First-principles data

DFT (r2SCAN) predicts that lanthanum zinc aluminum silicide (La2Zn4Al3Si) (P-4m2, tetragonal) has an electronic density of states near the Fermi level (within about 0.4 eV) of 0.276 states/eV per atom.
r2SCAN0 predicts that In substituting for Ge (site 2 of 2) in SnGe3O8 (C2) (1 in 6) has a cell spin magnetic moment of 1 Bohr magnetons.
DFT-PBEsol gives the neutral indium vacancy (V(In)) (site 1 of 4) in In4P3Sb (P1, triclinic) (32-atom simulation cell) (remark: doubtful: the moment doesn't fit the electron count, so bands are partly filled on this k-mesh) a cell spin magnetic moment of 0.780 Bohr magnetons and a maximum local spin moment of 0.112 Bohr magnetons.
DFT (r2SCAN) predicts that LaPd2Sb2 (P4/nmm) has an electronic density of states near the Fermi level (within about 0.2 eV) of 0.348 states/eV per atom.
HSE12 predicts that the (11-20) surface of Mg2Cd2S3Te (R3m) (10.5 Å film) (remark: doubtful: it includes the strain energy of another functional's geometry) has a γ_surf of 0.37 J m⁻².
PET-OMat-S (machine-learned potential) predicts that the Co-Au-Cu-Sn compound Co2AuCu3Sn6 (P312, trigonal) has a formation energy per atom of -0.04 eV/atom.
MVS gives a neutral fluorine interstitial defect (F(i)) in Ba4P2S (I41/amd, tetragonal) (28-atom simulation cell) (remark: doubtful: differences from other cells or methods may come from unequal k-meshes, smearings or other settings) a maximum local spin moment of 0.079 Bohr magnetons.
MACE-MPA-0 (machine-learned potential) gives Sc4SiPS2 (I-4m2) a bulk modulus B of 88 GPa.
sX-LDA predicts that francium lutetium sulfide (FrLuS2) (R-3m, rhombohedral) has a calculated direct band gap of 2.835 eV.
DFT (r2SCAN) gives a (110)-oriented surface of Nb-Au compound Nb3Au2 (I4/mmm, tetragonal) (film thickness 4.8 Å) a work function Φ of 4.44 eV.
DFT-PBEsol gives calcium zinc ruthenium oxide (CaZn3RuO6) (R-3c, rhombohedral) a formation energy per atom of -1.38 eV/atom.
hybrid DFT (HSE06) gives La2ZnCrO6 (R-3) a calculated E_LUMO − E_HOMO of 2.507 eV and a maximum local spin moment of 1.968 Bohr magnetons.
r2SCAN+D3(BJ)-ATM predicts that silicon at the germanium position (Si(Ge)) in Sr2Zn2GeSn (P-6m2, hexagonal) (1 out of 4) has an electronic density of states near the Fermi level (within about 0.4 eV) of 0.261 states/eV per atom.
hybrid DFT (HSE06) gives potassium at the strontium position (K(Sr)) in Sr-Mg-Au compound SrMg2Au (Cmcm, orthorhombic) (1 out of 8) a substitution energy E_sub of 1.18 eV.
DFT (LDA) gives a substitutional magnesium atom (Mg(Se)) in trigonal Se (P3121, trigonal) (doped with 5.56% magnesium) a calculated largest energy gap near the Fermi level of 0.354 eV and a calculated E_LUMO − E_HOMO of 0.354 eV. When undoped Se (P3121) is measured, the band gap is 1.86 eV.
DFT (r2SCAN) predicts that a neutral silver-on-gold antisite defect (Ag(Au)) in Au-Ag compound AuAg2 (I41/amd, tetragonal) (24-atom simulation cell) has an electronic density of states near the Fermi level (within about 0.4 eV) of 0.285 states/eV per atom.
SevenNet-0 (machine-learned potential) gives niobium cobalt germanide (Nb3Co4Ge4) (Immm, orthorhombic) a formation energy per atom of -0.38 eV/atom.
hybrid DFT (HSE06) predicts that oxygen at the chlorine position (O(Cl)) (4-fold site) in rubidium silver bismuth chloride (Rb2AgBiCl6) (I4/m, tetragonal) (1 out of 18) (remark: doubtful: it includes the strain energy of another functional's geometry) has a substitution energy E_sub of 2.10 eV.
DFT (r2SCAN) predicts that In4Al3P4As3 (Cm, monoclinic) has a lattice parameter along the a axis of 7.109 Å, a cell length b of 4.105 Å and a c lattice constant of 23.61 Å.
MACE-MPA-0 (machine-learned potential) predicts that magnesium cadmium zinc telluride (MgCd4ZnTe6) (P3m1, trigonal) has an arithmetic mean of the Voigt and Reuss shear moduli of 12.64 GPa, a VRH Young's modulus of 33.85 GPa, a single-crystal elastic constant C11 of 52.54 GPa, a single-crystal elastic constant C12 of 29.46 GPa, a single-crystal elastic constant C13 of 21.47 GPa and a single-crystal elastic constant C33 of 65.37 GPa.
hybrid DFT (HSE06) predicts that rhenium cadmium germanide (Re3CdGe2) (P6/mmm, hexagonal) has a bulk modulus B of 204 GPa.
DFT (LDA) gives indium at the gallium position (In(Ga)) in MgGa2SiN4 (I-42m, tetragonal) (1 out of 10) a calculated largest energy gap near the Fermi level of 2.638 eV and a calculated E_LUMO − E_HOMO of 2.638 eV.
r2SCAN+D3(BJ)-ATM gives an orthorhombic perovskite CdSnO3(100) slab (film thickness 11.2 Å) a calculated band-gap energy of 1.49 eV. When bulk CdSnO3 (Pnma) is measured, the band gap is 3.0 eV (powder).
PET-OMAD-S (machine-learned potential) gives cesium cadmium arsenide (CsCdAs) (P4/nmm, tetragonal) an arithmetic mean of the Voigt and Reuss shear moduli of 13.31 GPa, a VRH Young's modulus of 32.70 GPa, a single-crystal elastic constant C11 of 49.94 GPa, a single-crystal elastic constant C12 of 7.82 GPa, a single-crystal elastic constant C13 of 11.73 GPa and a single-crystal elastic constant C33 of 25.12 GPa.